DFT results

Ge2Si9C (P3m1) by HSE06 -> calculated band gap 0.0 eV
orthorhombic ordered Ta$_{1.5}$Nb$_{0.5}$O$_5$ (Pmm2), +4.5% [001] uniaxial strain by r2SCAN -> calculated band gap 2.4 eV
In8SeSTe6 (Cmm2) by PBEsol0 -> calculated band gap 1.1 eV
orthorhombic ordered Hf$_{0.5}$Zr$_{0.5}$S$_2$ (Cmmm) by LAK -> calculated band gap 0.8 eV
monoclinic NaCrTeS$_4$ (P2/m), -4.5% [010] uniaxial strain by PBEsol -> calculated band gap 0.5 eV
trigonal TiCrN$_2$ (P3m1) by RPBE -> calculated band gap 0.0 eV
InAlN2 (I-42d) by PBE0@PBE -> calculated band gap 3.1 eV; vs measured: Al0.5In0.5N (alloy, wurtzite, P63mc): optical gap = 2.56 eV (film, sputtered on sapphire, degenerate n-type 10^20-10^21 cm-3, Burstein-Moss shifted)
monoclinic HfSSe (P2/m) by rVV10 -> calculated band gap 0.4 eV
HgZnS2 (Cm), +1.5% biaxial strain in the (010) plane, other dimensions held by PBE0@PBE -> calculated band gap 2.0 eV
AlYO3 (P3m1) by HSEsol -> calculated band gap 4.5 eV
LiGeTaO5 (C2/c), +1.2% uniaxial strain along [010] by PBEsol -> calculated band gap 3.8 eV
Au3CdPb (P3m1), -1.5% uniaxial strain along [11-20] by PBEsol -> calculated band gap 0.0 eV
tetragonal CaGaN (P4/nmm) by LAK -> calculated band gap 0.0 eV
rhombohedral indium sulphide (R$\bar{3}$c) by HSE06@PBE -> calculated band gap 1.6 eV; vs measured: In2S3 (beta, tetragonal, I41/amd): band gap = 2.0 eV (single crystal, optical absorption)
TiZrO4 (Pc) by r²SCANh -> calculated band gap 4.2 eV; vs measured: TiZrO4 (alloy, Pbcn): band gap = 3.65 eV (diffuse reflectance at room temperature)
HfSnS$_2$Se$_2$, sheet by HSEsol -> calculated band gap 0.2 eV
tetragonal CdPbTe$_2$ (P$\bar{4}$m2) by LDA -> calculated band gap 0.4 eV
LuNbO4 (P2/c), +1.5% biaxial strain in the (001) plane by r2SCAN -> calculated band gap 3.8 eV
cubic SrTiO3 (Pm-3m) by mBJ -> calculated band gap 2.9 eV; vs measured: band gap = 3.2 eV (powder, photoelectrochemical photocurrent spectrum)
LuTaPtZn (P4mm), on the lattice of ScTaPtZn by r2SCAN -> calculated band gap 0.0 eV
LiAuCl2 (P4/mmm) by HSE06 -> calculated band gap 1.7 eV
trigonal Sn$_3$SeTe$_2$ (P$\bar{3}$m1), external pressure of 4 GPa by PBEsol -> calculated band gap 0.0 eV
trigonal ordered ZnS$_{0.25}$Se$_{0.25}$Te$_{0.5}$ (P3m1) by r2SCAN -> calculated band gap 0.8 eV
FeSi-type RuSi (P213) by PBE -> calculated band gap 0.2 eV; vs measured: band gap = 0.26 eV (electrical transport)